At the DFT (LDA) level, Li2 Nb1 O6 Ta1 (010) (Amm2, No. 38) (13.1 Å thin film) (remark: doubtful: it includes the strain energy of another functional's geometry) shows a surface energy γ of 0.32 J/m^2.
At the DFT (r2SCAN) level, ordered AlP0.2As0.8 (Imm2, No. 44) shows a hole effective mass m_h* harmonically averaged over directions of 0.282 m₀.
According to DFT (PBEsol), GeSiC (Imm2) has a N(E) within ~0.2 eV of E_F of 0.113 states/eV per atom.
According to rev-vdW-DF2, a sheet of PbFI (P4/nmm) (1 layer) has an electron affinity (EA) of 4.42 eV.
At the DFT (PBE) level, nickel replacing iron in Fe1 La1 Si1 (P4/nmm, No. 129) (1 out of 8) shows a N(E) within ~0.4 eV of E_F of 0.793 states/eV per atom.
At the DFT (PBE) level, a neutral Pb vacancy (next to 3 Se and 3 Te) in Pb3SeTe2 (P-3m1) (24-atom cell) shows an average nearest-neighbor outward relaxation at the defect site of 0.053 Å and a largest displacement of a host atom of 0.210 Å.
According to DFT (LDA), Pb1 Se5 Sn4 (100) (I4/mmm, No. 139) (8.5 Å thin film) (remark: doubtful: the k-points may have missed a band edge, or a crossing of bands) has an ionization energy of 4.74 eV.
At the DFT (PBE) level, hafnium replacing titanium in Al4 Ti1 W1 (I-4m2, No. 119) (1 out of 4) shows a cell parameter a of 3.972 Å, a length of lattice vector c of 24.03 Å, a mean distance between the dopant and its 12 nearest neighbours of 2.860 Å and a lattice volume change on a per-atom basis of 1.624 %.
According to HSEsol, a nanosheet of Mo2 Se7 Te1 W2 (Pm, No. 6) (2-layer) (remark: doubtful) has an ionization energy of 5.57 eV.
At the DFT (PBEsol) level, a sheet of HfSSe shows an electron affinity (EA) of 5.11 eV.
At the DFT (PBEsol) level, Co1 Cu3 Ni2 (P3m1, No. 156) shows a heat of formation of 0.03 eV atom⁻¹.
At the DFT (PBE) level, Ge2 Sn1 (C2/m, No. 12) shows a N(E) within ~0.4 eV of E_F of 0.085 states/eV per atom.
According to DFT (PBE), cadmium replacing aluminum (6-fold site) in Al3 N4 Y1 (C2/m, No. 12) (1 out of 12) has an energy of substitution of 4.53 eV.
At the PBE+D3(BJ) level, Sb6 Se1 Te8 (Cm, No. 8) shows a compression modulus of 39 GPa.
At the optB88-vdW level, a neutral Hf vacancy in rock-salt HfN (Fm-3m) (54-atom cell, Hf-rich) (remark: doubtful: it includes the strain energy of another functional's geometry) shows a formation enthalpy of 1.58 eV.
According to DFT (LDA), ordered SnS1.5Te0.5 (P3m1, No. 156) has a N(E) within ~0.4 eV of E_F of 0.276 states/eV per atom.
At the DFT (PBE) level, SRO (001) (Pnma, No. 62) (5.6 Å thin film) shows a net magnetic moment μ of 0.39 μB per atom.
According to DFT (PBE), the (100) surface of TiVO4 (I-4m2) (7.5 Å film) has a mean distance to the closest neighbouring atom of 1.833 Å, a film thickness t from the outermost nuclear positions of 6.114 Å and a minimum interatomic distance of 1.733 Å.
At the MACE-MPA-0 (machine-learned potential) level, zinc-blende InP (F-43m) shows a longitudinal sound speed in the polycrystalline material of 4.856 km s⁻¹, a polycrystalline shear wave velocity of 2.510 km s⁻¹ and an elastic Debye temperature θ_D of 279.8 K. As measured, it has a longitudinal speed of sound of 4.99 km/s, a transverse speed of sound of 3.1 km/s (zincblende, 300 K) and a Debye temperature of 321 K.
According to DFT (r2SCAN), berlinite aluminium phosphate (P3121, No. 152) (remark: doubtful) has a hole effective mass m_h* harmonically averaged over directions of 3.928 m₀.
According to PET-OMat-S (machine-learned potential), BaSrSi4 (I-4m2) has an average volume per atom of 24.4 Å³ per atom.
At the DFT (PBE) level, α-quartz silicon dioxide (0001) (P3121, No. 152) (10.9 Å thin film) shows a calculated band-gap energy of 3.94 eV. Measurements on bulk SiO2 (α-quartz, P3121) find a band gap of 8.9 eV.
According to DFT (PBE), the (11-20) surface of CoCu (R-3m) (6.2 Å film) has a surface energy γ of 1.95 J/m^2.
According to PET-MAD-S 1.6 (machine-learned potential), Al2 Mg5 (C2/m, No. 12) has a heat of formation of 0.01 eV atom⁻¹.
At the DFT (LDA) level, ordered In0.75Ga0.25Te (100) (I-42m, No. 121) (8.3 Å thin film) (remark: doubtful: it includes the strain energy of another functional's geometry) shows a surface energy γ of 0.26 J/m^2.
At the PW91 level, TiV3O8 (P2/m) shows a net magnetic moment μ of 0.25 μB per atom.
At the DFT (PBEsol) level, ScGaB2N4 (C2) shows a mass per unit volume of 4.672 g/cc, a mean distance to the closest neighbouring atom of 1.694 Å and a mean separation ⟨d⟩ between scandium and its 4 closest neighbors of 2.085 Å.
According to rev-vdW-DF2, a nanosheet of Bi1 S4 Sb1 Sn1 (R3m, No. 160) (number of layers: 1) (remark: doubtful) has an ionization energy of 6.13 eV.
According to PBE+D3(BJ), Pd1 S6 Ta2 (C2/m, No. 12) has a cell parameter a of 11.57 Å, a unit-cell edge length b of 3.249 Å, a length of lattice vector c of 9.845 Å, a mass per unit volume of 6.528 g/cc, a mean distance to the closest neighbouring atom of 2.404 Å and a lattice angle β of the conventional cell of 114.7 deg. Measurements on it find a = 11.787, b = 3.272, c = 9.971 Å (diffraction, on the paper's own axes).
At the DFT (r2SCAN) level, the (010) surface of monoclinic Cu2GeS3 (Cc) (16.7 Å film) shows an ionization energy of 5.21 eV.
At the DFT (PBE) level, Al1 Ga1 In2 P4 (010) (Cm, No. 8) (8.0 Å thin film) shows a calculated direct band gap of 1.937 eV.
According to DFT (PBE), bromine replacing selenium in a sheet of ordered AlSe0.5S0.5 (1 out of 9) (remark: doubtful) has a work function of 3.97 eV.